Simulation summary

- 2H-TaSe2: DFT-r2SCAN least plasma energy over polarisations 1.05 eV, ratio of the second-greatest to the greatest of the three principal plasma energies 1, share of sunlight that a flat surface absorbs 70 %, transmittance of daylight through a film 10 nm thick 66 %, plasmonic quality −ε1/ε2 at 633 nm 0.00, reflectance at 633 nm 23 %
- tetragonal Gd2Os in I4/mmm, No. 139: r2SCAN+rVV10 net magnetic moment 0.0 μB per atom
- monoclinic Ba5YO6 in C2/m, No. 12: r2SCAN+rVV10 volume 19 Å³ per atom
- RuNbO4 in Cmmm: time-dependent r2SCAN main peak of electron energy loss by TDDFT 27.2 eV
- monoclinic TlCuTiS3 in P2_1/m, No. 11: r2SCAN+rVV10 volume 20 Å³ per atom
- monoclinic Mg7Zn2 in C2/m, No. 12, nonmagnetic calculation: DFT-r2SCAN formation energy 0.0 eV per atom
- Cd2ZnSe3 in Imm2: r2SCAN+rVV10 lattice thermal conductivity along a at 300 K by the Boltzmann equation in r2SCAN 5.53 W/(m K), lattice thermal conductivity along b at 300 K by the Boltzmann equation in r2SCAN 4.71 W/(m K), lattice thermal conductivity along c at 300 K by the Boltzmann equation in r2SCAN 5.00 W/(m K), free path beyond which half of the heat is carried at 300 K by the Boltzmann equation in r2SCAN 129.9 nm, mean lattice thermal conductivity with one isotope of each element at 300 K by the Boltzmann equation in r2SCAN 5.16 W/(m K), share of the heat-carrying phonons' scattering that is by four-phonon collisions at 300 K by the Boltzmann equation in r2SCAN 24.6 % [experimental value: Cd2ZnSe3 (alloy, P63mc): thermal conductivity = 2.449 W/(m K) (295 K, photopyroelectric diffusivity and effusivity)]
- cubic AlTa3N4 in Pm-3m, No. 221: DFT-r2SCAN volume 10 Å³ per atom
- monoclinic Cu2HgGeTe2Se2 in C2, No. 5: DFT-HSE06 theoretical band gap 0.4 eV
- tetragonal Ag2BeSnS4 in I-42m, No. 121: G0W0 with spin-orbit coupling theoretical band gap 1.6 eV
- tetragonal V2Ni in P4_2/mnm, No. 136: DFT-r2SCAN shear modulus 113 GPa, Young's modulus 288 GPa
- cubic ordered Ga0.875Al0.125P in F-43m, No. 216: Boltzmann equation in r2SCAN mean width of the phonons, as a share of their frequency, at 300 K by the Boltzmann equation in r2SCAN 0.60 %
- orthorhombic BaZnOTe in Cmcm, No. 63: TASK theoretical excess of the least direct gap over the band gap in TASK 0.07 eV
- ilmenite-type MgSnO3 in R-3, wavelength: 213, thickness: 1200, diameter: 40, bias: 3, gap: G0W0, bands: semilocal: G₀W₀@r2SCAN, with r2SCAN's spin-orbit correction theoretical band gap in the photodiode 5.33 eV
- AlB2-type ScB2 in P6/mmm, (10-11) surface: DFT-r2SCAN surface energy 2.5 J/m²
- monoclinic EuGd2Te4 in P2/m, No. 10: DFT-HSE06 (remark: without scattering by spins) lattice thermal conductivity along a at 300 K by the Boltzmann equation in HSE06 2.59 W/(m K), lattice thermal conductivity along b at 300 K by the Boltzmann equation in HSE06 3.00 W/(m K), lattice thermal conductivity along c at 300 K by the Boltzmann equation in HSE06 2.05 W/(m K), mean lattice thermal conductivity with one isotope of each element at 300 K by the Boltzmann equation in HSE06 2.49 W/(m K), lattice thermal conductivity in its best direction at 300 K by the Boltzmann equation in HSE06 3.00 W/(m K)
- In2Te5(I): r2SCAN+rVV10 formation energy -0.3 eV per atom [experimental value: In2Te5 (phase not stated): formation enthalpy = -175.3 kJ/mol, or -0.2596 eV/atom (298.15 K)]
- rhombohedral YGeTe3 in R-3, No. 148: HSE06+D3 highest vibration at Γ, without the longitudinal shift, in HSE06 305 cm⁻¹, share of the strongest infrared line in the strength of all, in HSE06 67 %, strength of the strongest infrared line in HSE06 519 km/mol per formula unit, strength per volume of all the infrared lines in HSE06 4.94 km/mol per Å³, frequency of the strongest infrared line in HSE06 147 cm⁻¹
- tetragonal Cd4BeTe5 in I-4, No. 82: r2SCAN+rVV10 theoretical least direct gap 1.59 eV
- BaAu3Bi3 in P63/m: r2SCAN+rVV10 density 11.51 g/cm³, energy above competing phases 26 meV/atom, cohesive energy 3.43 eV/atom, states at Fermi level 0.23 per eV per atom
- monoclinic FeV2O6 in C2/m, No. 12: Meep, on r2SCAN+U with the gap of HSE06 wire-grid extinction ratio at 193 nm 40.1 dB, wire-grid transmittance at 193 nm 27 %
- orthorhombic Y2NiB10 in Pbam, No. 55: r2SCAN, for the best-conducting or the mean polarisation (remark: above a zero of ε1 at 1.62 eV that is too damped to count) energy of the lowest plasmon for the best-conducting or the mean polarisation 20.10 eV
- cubic BaSnO3 in Pm-3m, temperature: 300: Boltzmann equation in PET-MAD, on a structure that the potential relaxed and DFT didn't mean lattice thermal conductivity at 300 K by the Boltzmann equation in a learned potential 8.90 W/(m K), lattice thermal conductivity in its best direction at 300 K by the Boltzmann equation in a learned potential 8.90 W/(m K), lattice thermal conductivity in its worst direction at 300 K by the Boltzmann equation in a learned potential 8.90 W/(m K), ratio of the best direction's lattice thermal conductivity to the worst's at 300 K by the Boltzmann equation in a learned potential 1.00, mean lattice thermal conductivity with one isotope of each element at 300 K by the Boltzmann equation in a learned potential 9.00 W/(m K), mean width of the phonons, as a share of their frequency, at 300 K by the Boltzmann equation in a learned potential 2.12 % [experimental value: thermal conductivity = 9.7 W/(m K) (cubic, ceramic, 298 K, about 95% dense, laser flash)]
- rhombohedral Ni3Cu5 in R-3m, No. 166: r2SCAN, for the best-conducting or the mean polarisation (remark: above a zero of ε1 at 4.79 eV that is too damped to count) energy of the lowest plasmon for the best-conducting or the mean polarisation 10.72 eV
- (10-10) rhombohedral NbW4 surface in R-3m, No. 166: DFT-r2SCAN surface energy 3.5 J/m²
- DyNi2B2 in C2/c: DFT-r2SCAN (remark: 4f moments left out) net magnetic moment 0.0 μB per atom
- trigonal CaIr2P2 in P3_221, No. 154, temperature: 600, bands: hse06: Boltzmann transport at a constant relaxation time (r2SCAN's bands fitted to HSE06's, with spin-orbit coupling) Seebeck coefficient without doping at 600 K -72 μV/K
- rhombohedral Li7Cu2N3 in R-3m, No. 166: r2SCAN+rVV10 density 2.84 g/cm³, energy above competing phases 12 meV/atom, cohesive energy 3.24 eV/atom
- K3NaMo2O8 in C2/c: r2SCAN+rVV10 density 3.32 g/cm³, energy above competing phases 1 meV/atom, cohesive energy 5.06 eV/atom
- tetragonal Ag2BeSiTe4 in I-4, No. 82: DFT-r2SCAN electronic permittivity by r2SCAN 9.01
- tetragonal Zr4TaN4 in I4/m, No. 87: DFT-r2SCAN root-mean-square Fermi velocity 4.68 10⁵ m/s, plasma frequency along a 3.77 eV, plasma frequency along b 3.77 eV, plasma frequency along c 2.86 eV
- cubic Nd3Cu3Sb4 in I-43d, No. 220: r2SCAN+rVV10 density 8.08 g/cm³, energy above competing phases -10 meV/atom